Simulation summary

(11-1) WTaB2 surface [#11] by r2SCAN -> electron work function 4.76 eV
BeMgSi2C3 [#194] by DD-r²SCANH -> difference between the lowest direct and fundamental band gaps (E_dir − Eg) in DD-r2SCANH 1.41 eV
LaKO2 [#194] by r2SCAN -> total magnetic moment per atom 0.00 μ_B/atom
BeGaAsTe [P2221], (010) surface by r²SCAN+rVV10 -> surface energy γ 0.87 J m⁻²
BaCuSeF [P4/nmm], (112) surface by r2SCAN -> surface energy γ 0.49 J m⁻²
Cu7NaK6Te7 [#176] by r²SCAN+rVV10 -> bulk modulus K 35 GPa
calcite-type ScBO3 by r2SCAN -> average volume per atom 10.0 Å^3/atom; vs observed: volume = 9.93 Å³/atom (diffraction)
GdKH4 [#62] by HSE06 -> theoretical band gap Eg 3.86 eV
(001) InRh2La2 surface [#127] by RPBE (remark: on (001), next to In, La and Rh) -> RPBE energy barrier for dissociative chemisorption of N2(g) 1.60 eV, RPBE dissociative adsorption energy of N2 (adjacent fragments) -0.68 eV
MoSe2 [P-6m2] by DD-r²SCANH with spin-orbit coupling -> theoretical band gap Eg 1.75 eV; vs observed: MoSe2 (P-6m2): optical gap = 1.63 eV (film, 1 layer, 8 K, photoluminescence)
(20-21) Pd12La2P7 surface [#174] by r²SCAN+rVV10 -> surface energy γ 1.31 J m⁻²
Rh2CuGa4 [R-3m], (11-20) surface by r2SCAN -> electron work function 4.73 eV
MgAl2O4 spinel [Fd-3m] by DD-RSH-CAM -> theoretical difference between the lowest direct and fundamental band gaps (E_dir − Eg) in DD-RSH-CAM 0.00 eV
Ta16Ca7PoO48 [#8] by r²SCANh -> mass per unit volume 7.37 g/cm3, signed distance to the hull of all other phases (positive above) 97 meV atom⁻¹
Sr2IrSi [Amm2], (001) surface by r²SCAN+rVV10 -> surface energy γ 0.58 J m⁻²
RuSn16Ca15O48 [#146] by the Bethe-Salpeter equation (on r²SCAN's bands) -> lowest singlet exciton binding energy from the Bethe–Salpeter equation 1.543 eV, singlet–triplet exchange splitting of the lowest exciton 519.1 meV